{"formula": "Lu2BiOF7", "sg": "Cm", "xc": "HSE06", "calculated band gap [eV]": 6.60}
{"formula": "KBaGaTe5", "sg": "I4/mcm", "xc": "HSE06", "calculated band gap [eV]": 1.02}
{"formula": "Hf2ZrFe5", "sg": "R-3m", "xc": "r²SCAN", "calculated band gap [eV]": 0.00}
{"formula": "Li2AuCl3", "sg": "R-3m", "xc": "HSE06", "calculated band gap [eV]": 4.36}
{"formula": "Fr2TaOF5", "sg": "P21/m", "xc": "r2SCAN+rVV10", "calculated band gap [eV]": 5.49}
{"formula": "magnesium hexafluorotitanate", "sg": "Fm-3m", "xc": "HSE06", "calculated band gap [eV]": 6.94}
{"formula": "delafossite LuAgO2", "xc": "HSE06", "calculated band gap [eV]": 3.50}
{"formula": "TlAu3S2", "sg": "P-3m1", "xc": "HSE06", "calculated band gap [eV]": 1.67}
{"formula": "NaLiPb2F6", "sg": "R3", "xc": "HSE06", "calculated band gap [eV]": 5.78}
{"formula": "TlAsTeO6", "sg": "P312", "xc": "HSE06", "calculated band gap [eV]": 3.23}
{"formula": "UGeAs", "sg": "P4/nmm", "xc": "r²SCAN", "calculated band gap [eV]": 0.00}
{"formula": "chalcopyrite lithium indium diselenide", "xc": "HSEsol", "calculated band gap [eV]": 2.56, "measured": "LiInSe2 (Pna21): band gap = 2.83 eV (300 K, UV-vis-NIR transmission)"}